Calculated properties

As measured, YMn2Ge2 (I4/mmm) has an ordered moment of 2.23 μB (for Mn, 2 K, neutron powder diffraction). According to r²SCAN, tetragonal YMn2Ge2 (space group I4/mmm) has a density of states N(E) averaged over approximately EF ± 0.4 eV of 0.487 states/eV per atom, a spin polarisation of the electronic states near the Fermi level of -41.95 % and a highest spin moment of any atom of 3.813 μB.